Simulation summary

Li₂Mg₂SbBi (#99); SCAN; harmonic mean of the directional hole effective masses 0.285 m_e
MgZn4Te5 (I-4m2); GGA-PBEsol; harmonic mean of the directional hole effective masses 0.226 m_e; isotropic shear modulus μ (Hill approximation) 20.25 GPa; E_VRH 53.12 GPa; C11 80.23 GPa; C12 22.27 GPa
LiAgIn₂S₄ (#82); PET-MAD-S 1.6 (machine-learned potential); frequency of the lowest Γ-point optical mode (negative values denote imaginary frequencies) 48.24 cm-1
Ti2Ni2InBi (I-42d); r2SCAN+rVV10; volume 17.6 A^3/atom
SnSi₆C (#6), biaxial ε∥ = -0.75%, (100) plane; r2SCAN+rVV10; volume 18.2 A^3/atom
BaAlAu₂Zn (#119); WC; electronic DOS in a window of about ±0.2 eV centered on the Fermi energy 0.520 states/eV per atom
Zr₄GeSi (#97), biaxial ε∥ = -1.5%, (100) plane; HSE; frequency of the lowest Γ-point optical mode (negative values denote imaginary frequencies) 140.8 cm-1
CdSe (Fm-3m); optB86b-vdW; volume 23.0 A^3/atom [experiment: CdSe (P63mc): volume 28.05 Å³/atom (diffraction)]
PdNi₃Si₄ (#38), biaxial ε∥ = -2%, (100) plane; r2SCAN+rVV10; electronic DOS in a window of about ±0.2 eV centered on the Fermi energy 0.248 states/eV per atom; strain-induced change in total energy 7.696 meV/atom; half-trace of the in-plane stress tensor (compression negative) -5.025 GPa
BN (#216), uniaxially strained by -1.5% along [111]; r²SCAN (remark: without LO-TO splitting); top zone-centre optical mode 1088 cm-1 [experiment: unstrained BN (zinc blende, F-43m): highest zone-centre phonon 1055 cm⁻¹ (UV Raman)]
Ti₃Mo₃C₄N₂ (#99); r2SCAN+SOC; electronic DOS in a window of about ±0.4 eV centered on the Fermi energy 0.464 states/eV per atom
AgY₂ (#123); GGA-PBEsol (remark: without LO-TO splitting); top zone-centre optical mode 150 cm-1
BaMg3Se4 (P63/mmc); GGA-PBEsol; frequency of the lowest Γ-point optical mode (negative values denote imaginary frequencies) 31.82 cm-1; ⟨ε∞⟩ 6.845; direction-averaged n(0) 2.616; linear birefringence (e-ray index minus o-ray index) 0.131
ScNbW₄ (#216); GGA-PBEsol; resistivity ρ at 300 K 11.3 μΩ·cm
TiVS₄ (#10); rVV10; volume 18.6 A^3/atom
IrSi₂ (#140); GGA-PBEsol; frequency of the lowest Γ-point optical mode (negative values denote imaginary frequencies) 89.55 cm-1
ScGa₃Al₄N₈ (#156); GGA-PBEsol; conduction-band effective mass 1.02 m_e
ScNbO₄ (#216); SevenNet-0+D3(BJ) (machine-learned potential) (remark: without LO-TO splitting); top zone-centre optical mode 967 cm-1
CdZn₃Se₂Te₂ (#8); PET-OMAD-S (machine-learned potential); frequency of the lowest Γ-point optical mode (negative values denote imaginary frequencies) 36.31 cm-1
Rb₂TiCl₄Br₂ (#139), biaxial ε∥ = +2.4%, (001) plane; r²SCAN; frequency of the lowest Γ-point optical mode (negative values denote imaginary frequencies) 21.46 cm-1
Ga₃AlP₄ (#8); MACE-MPA-0 (machine-learned potential) (remark: without LO-TO splitting); top zone-centre optical mode 423 cm-1
Zr₈Pt₂AgAu (#139), biaxial ε∥ = -0.8%, (100) plane; GGA-PBEsol; electronic DOS in a window of about ±0.4 eV centered on the Fermi energy 0.652 states/eV per atom; strain-induced change in total energy 1.383 meV/atom; half-trace of the in-plane stress tensor (compression negative) -1.407 GPa
RbGaC₂O₆ (#148); HSE (remark: doubtful); harmonic mean of the directional hole effective masses 4.522 m_e
MgCd₃S₃Te (#31); r²SCAN (remark: doubtful); harmonic mean of the directional hole effective masses 0.528 m_e